{"formula": "Nb2BaSrO6", "sg": "P4/mmm", "xc": "SevenNet-l3i5 (machine-learned potential)", "elastic constant C44 [GPa]": 53.10, "Poisson's ratio (Hill)": 0.311, "isotropic aggregate V_P [km/s]": 6.644, "shear sound speed (polycrystalline) [km/s]": 3.479, "Debye temperature Θ_D from the average sound velocity [K]": 480.5}
{"formula": "La2AsTe", "sg": "P63/mmc", "xc": "r²SCAN", "bulk modulus K [GPa]": 63}
{"formula": "ZnN4H8Cl2", "sg": "C2/m", "xc": "PET-OMat-S+D3(BJ) (machine-learned potential)", "V/N [Å³ per atom]": 9.4, "experiment": "volume 9.44 Å³/atom (diffraction)"}
{"formula": "Hg2Cd2S3Se", "sg": "Pm", "case": "-2.25% biaxial strain in the (010) plane", "xc": "LDA", "calculated E_g^dir [eV]": 0.311}
{"formula": "AlLaH6", "sg": "R-3m", "xc": "r²SCAN", "Hill-averaged shear modulus G_H [GPa]": 27.63, "Young's modulus E in the Hill approximation [GPa]": 72.07, "elastic constant C11 [GPa]": 153.3, "elastic constant C12 [GPa]": 28.81, "elastic constant C13 [GPa]": 27.52, "elastic constant C33 [GPa]": 93.05}
{"formula": "La2Li3AlGa4", "sg": "P-4m2", "xc": "r²SCAN", "ρ [g/cm³]": 4.962, "nearest-neighbor distance averaged over all atoms [Å]": 2.712, "a-axis lattice constant [Å]": 4.354, "cell parameter along the c axis [Å]": 10.67, "average first-shell bond length around the Ga site [Å]": 2.583}
{"formula": "KSrSb", "sg": "P63/mmc", "xc": "MACE-MPA-0 (machine-learned potential)", "Hill-averaged shear modulus G_H [GPa]": 14.36, "Young's modulus E in the Hill approximation [GPa]": 35.74, "elastic constant C11 [GPa]": 39.32, "elastic constant C12 [GPa]": 17.40, "elastic constant C13 [GPa]": 13.99, "elastic constant C33 [GPa]": 40.05}
{"formula": "Sn5C4O", "sg": "Immm", "xc": "r2SCAN+SOC", "V/N [Å³ per atom]": 13.9}
{"formula": "MgSnF6 (magnesium hexafluorostannate)", "sg": "R-3", "xc": "PBEsol", "V/N [Å³ per atom]": 13.8}
{"formula": "Mg4SSeTe2", "sg": "C2/m", "xc": "AM05", "remark": "doubtful", "average electron effective mass [m₀]": 0.24}
{"formula": "InCuAg2S4", "sg": "I-42m", "case": "-0.8% biaxial strain in the (001) plane", "xc": "PBEsol", "V/N [Å³ per atom]": 21.2}
{"formula": "VBaO3", "sg": "Cmmm", "xc": "r²SCAN", "bulk modulus K [GPa]": 191}
{"formula": "Ag2Au8VNb", "sg": "P4/mmm", "xc": "PET-OMat-S (machine-learned potential)", "remark": "without LO-TO splitting", "highest Γ-point phonon frequency [cm⁻¹]": 219}
{"formula": "CoAgCl3", "sg": "Cmc21", "xc": "rev-vdW-DF2", "max. atomic spin moment m_s [Bohr magnetons]": 2.401}
{"formula": "Bi2WO6", "sg": "Aea2", "case": "-4.5% biaxial strain in the (001) plane", "xc": "r²SCAN", "energy relative to the unstrained structure [meV atom⁻¹]": 36.30, "mean biaxial stress (tension positive) [GPa]": -9.845}
{"formula": "NiTi4Hf2Sb", "sg": "Pm", "case": "-0.8% biaxial strain in the (100) plane", "xc": "HSE12s", "V/N [Å³ per atom]": 17.5}
{"formula": "SnGaTi4", "sg": "P-6m2", "xc": "vdW-DF3-opt1", "formation enthalpy [eV/atom]": -0.38}
{"formula": "FeMnRb2C6N6", "sg": "Fm-3m", "case": "+0.5% uniaxial strain along [111]", "xc": "r²SCAN", "electronic DOS in a window of about ±0.4 eV centered on the Fermi energy [states/eV per atom]": 0.258, "near-E_F spin polarization [%]": -99.98, "max. atomic spin moment m_s [Bohr magnetons]": 1.006, "energy relative to the unstrained structure [meV atom⁻¹]": 0.010, "stress along the uniaxial loading direction (positive for tension) [GPa]": 0.036}
{"formula": "Cd2SrP2", "sg": "P-3m1", "case": "on the lattice of CaCd2P2", "xc": "PBEsol", "nearest-neighbor distance averaged over all atoms [Å]": 2.666, "mean bond length between the Sr site and its 6 nearest neighbours [Å]": 2.997}
{"formula": "monoclinic indium germanate", "case": "-1.2% biaxial strain in the (100) plane", "xc": "HSE06", "V/N [Å³ per atom]": 12.8, "experiment": "unstrained In2Ge2O7 (C2/m): volume 12.73 Å³/atom (300 K, diffraction)"}
{"formula": "C10F8", "sg": "P21/c", "xc": "HSE06+D3(BJ)", "remark": "doubtful: it includes the strain energy of another functional's geometry", "formation enthalpy [eV/atom]": -0.77}
{"formula": "C4H5N3O2", "sg": "P1", "case": "at 4 GPa", "xc": "vdW-DF-cx", "hole effective mass (harmonic mean over directions) [m₀]": 1.578}
{"formula": "Al2Ag2SeS3", "sg": "C2", "xc": "HSE06", "calculated E_g^dir [eV]": 2.936}
{"formula": "WCr2PtC", "sg": "P4/mmm", "case": "+1% biaxial strain in the (001) plane", "xc": "LDA", "electronic DOS in a window of about ±0.4 eV centered on the Fermi energy [states/eV per atom]": 0.986, "max. atomic spin moment m_s [Bohr magnetons]": 1.123}
{"formula": "HgPbSrO2Cl2", "sg": "Cm", "case": "on the lattice of BaPbHgO2Cl2", "xc": "HSE06", "Debye temperature Θ_D from the average sound velocity [K]": 131.1}
{"formula": "C2H12N12O4", "sg": "C2/c", "case": "at 1 GPa", "xc": "rVV10", "V/N [Å³ per atom]": 8.8, "experiment": "C2H12N12O4 (C2/c) at ambient pressure: volume 9.21 Å³/atom (173 K, diffraction)"}
{"formula": "SnSr3Te4", "sg": "Pmm2", "xc": "PET-OMat-S (machine-learned potential)", "formation enthalpy [eV/atom]": -1.37}
{"formula": "Bi3SbS2Te4", "sg": "R3m", "case": "-3.6% biaxial strain in the (0001) plane", "xc": "TPSSh", "calculated E_g^dir [eV]": 1.319}
{"formula": "Mo3ZrS5Te3", "sg": "P3m1", "xc": "PBEsol+DMFT", "maximum long-time d-shell magnetic moment in the paramagnetic phase [Bohr magnetons]": 0.074, "maximum short-time (τ = 0) d-shell moment [Bohr magnetons]": 1.765, "effective mass enhancement": 1.017}
{"formula": "GaB4AsSb4", "sg": "Cm", "xc": "r²SCAN", "remark": "doubtful: the gap is so narrow that the bands may be crossed or inverted", "calculated bandgap [eV]": 0.12}
{"formula": "Be5Cd2S7", "sg": "R3m", "xc": "PBEsol", "hole effective mass (harmonic mean over directions) [m₀]": 0.741}
{"formula": "ordered Ga0.25Al0.75P", "sg": "Pmm2", "case": "+1.5% biaxial strain in the (100) plane", "xc": "PBEsol", "energy relative to the unstrained structure [meV atom⁻¹]": 4.873, "mean biaxial stress (tension positive) [GPa]": 2.590}